DFT results

α-tungstic oxide (space group P4/nmm, #129) was studied in GGA-PBE, where its G$_{VRH}$ equals 90.86 GPa, its polycrystalline Young's modulus (Hill) equals 228.2 GPa, its elastic stiffness coefficient c$_{11}$ equals 332.9 GPa, its elastic stiffness coefficient c$_{12}$ equals 190.3 GPa and its elastic stiffness coefficient c$_{13}$ equals 83.61 GPa.
Within GGA-PBE, ScGaAl$_2$N$_4$ (space group Pm, #6) (+1.6% biaxial strain in the (001) plane, other dimensions held) is found to have a static ε$_r$ of 11.2.
Sr$_2$ZrTiO$_6$ (space group Pmm2, #25) (at 6 GPa) was studied in GGA-PBEsol, where its atomic volume equals 12.7 A^3/atom.
AuBiF$_4$ (space group Cmmm, #65) was studied in rev-vdW-DF2, where its atomic volume equals 19.3 A^3/atom.
Within r²SCAN, Si$_6$C$_5$Ge (space group P3m1, #156) (remark: doubtful: the average over energy may be far from the value at the Fermi level itself, and can even change the other way) is found to have a density of states within about 0.4 eV of the Fermi energy of 0.132 states/eV per atom.
A sheet of ordered GaSe$_{0.5}$S$_{0.5}$ (+2% uniaxial strain along a shortest lattice vector, other dimensions held) was studied in PBE+D3(BJ), where its calculated VBM–CBM gap equals 1.96 eV.
Within MACE-MPA-0 (machine-learned potential), InGaAlAs$_3$ (space group P3m1, #156) is found to have a G$_{VRH}$ of 26.44 GPa, a polycrystalline Young's modulus (Hill) of 69.46 GPa, an elastic stiffness coefficient c$_{11}$ of 106.0 GPa, an elastic stiffness coefficient c$_{12}$ of 43.50 GPa, an elastic stiffness coefficient c$_{13}$ of 34.99 GPa and an elastic stiffness coefficient c$_{33}$ of 119.5 GPa.
Within HSE, CdHgSe2 (space group P3m1) is found to have a calculated minimum direct band gap of 0.642 eV.
A sheet of Hf$_2$ZrTi$_2$S$_{10}$ (+1% uniaxial strain in its plane, at right angles to a shortest lattice vector, other dimensions held) was studied in GGA-PBEsol (remark: doubtful), where its electron band mass equals 0.49 mₑ.
ordered InSe$_{0.75}$S$_{0.25}$ (space group Cm, #8) (-1.5% biaxial strain in the (100) plane) was studied in PBE+D3(BJ), where its hole effective mass (harmonic mean over directions) equals 0.197 mₑ, its strain energy per atom equals 3.273 meV/atom and its ⟨σ$_∥$⟩ (tension positive) equals -1.234 GPa.
A sheet of SnBiSbS$_4$ was studied in GGA-PBE, where its average two-dimensional elastic modulus E$_{2D}$ equals 86.13 N/m.
Within optB88-vdW, CuInCl$_4$ (space group P2/m, #10) is found to have a calculated VBM–CBM gap of 0.47 eV.
Au$_3$Cu (space group Pm$\bar{3}$m, #221) (+1.5% biaxial strain in the (001) plane, other dimensions held) was studied in GGA-PBE (remark: without LO-TO splitting), where its highest Γ-point phonon frequency equals 140 1/cm.
ZrNb$_2$N$_3$ (space group Immm, #71) was studied in GGA-PBEsol, where its atomic volume equals 10.9 A^3/atom.
Y2HfNbO7 (space group Cm) was studied in GGA-PBE, where its atomic volume equals 13.8 A^3/atom.
Within GGA-PBE, HfSn$_3$O$_8$ (space group Pmmm, #47) is found to have an electron band mass of 0.19 mₑ.
Within r²SCAN, TiMoS$_4$ (space group Pm, #6) is found to have a density of states within about 0.2 eV of the Fermi energy of 0.518 states/eV per atom.
Within SevenNet-0 (machine-learned potential), 4H-carbon is found to have an atomic volume of 5.7 A^3/atom. Experimentally, C (Fd-3m) has a volume of 5.67 Å³/atom (293 K, diffraction).
Within HSE06@PBE, Ba$_2$CaWO$_6$ (barium calcium tungsten oxide) (space group I4/m, #87) (+1.2% biaxial strain in the (110) plane) is found to have a calculated VBM–CBM gap of 4.68 eV. When unstrained Ba2CaWO6 (I4/m) is measured, the band gap is 3.6 eV (powder, diffuse reflectance).
fluorite-type CoSi2 (space group Fm-3m) (+2.4% biaxial strain in the (001) plane) was studied in CHGNet 0.3.0 (machine-learned potential), where its lowest optical phonon frequency at Γ (imaginary shown as negative) equals -94.34 1/cm.
Within GGA-PBE, ordered HfGa$_{0.5}$Al$_{0.5}$ (space group Cmmm, #65) (-1% biaxial strain in the (010) plane) is found to have an atomic volume of 18.4 A^3/atom.
Within Stillinger-Weber (force field), wurtzite ZnS (space group P63mc) (-0.5% biaxial strain in the (0001) plane) is found to have an atomic volume of 19.7 A^3/atom. In the lab, unstrained ZnS (P63mc) shows a volume of 19.81 Å³/atom (diffraction).
BaPbZr2O6 (space group Pmm2) (-3.6% uniaxial strain along [100]) was studied in DFT-LDA (remark: doubtful), where its hole effective mass (harmonic mean over directions) equals 1.429 mₑ.
In5AlP6 (space group Cm) (+3% uniaxial strain along [001], other dimensions held) was studied in r²SCAN, where its calculated minimum direct band gap equals 1.155 eV.
thortveitite-type indium digermanate (+1.6% uniaxial strain along [100], other dimensions held) was studied in GGA-PBE, where its electron band mass equals 0.22 mₑ.
Within optB88-vdW, zinc blende Si$_{0.5}$Ge$_{0.5}$ (space group F$\bar{4}$3m, #216) is found to have an atomic volume of 22.2 A^3/atom.
Within GGA-PBEsol, In$_2$GaAlO$_6$ (space group Cm, #8) (+1.5% biaxial strain in the (001) plane) is found to have an electron band mass of 0.21 mₑ.
Within DFT-LDA, Ba2YGaTe5 (space group Cmc21) (-1.2% uniaxial strain along [001]) is found to have a strain energy per atom of 0.385 meV/atom and a stress along the uniaxial loading direction (positive for tension) of -0.306 GPa.
In5As4Sb (space group R3m) was studied in GGA-PBEsol, where its calculated VBM–CBM gap equals 0.00 eV.
Hf5S6Se4 (space group Cm) (-2% biaxial strain in the (001) plane) was studied in HSE06@PBE, where its calculated minimum direct band gap equals 1.322 eV.
Within PBE+D3, Cs$_2$Au$_2$Br$_5$I (space group Fmm2, #42) is found to have an atomic volume of 36.3 A^3/atom.
MnZn$_4$S$_5$ (space group P3m1, #156) was studied in GGA-PBE, where its net magnetization equals 0.50 μ_B/atom.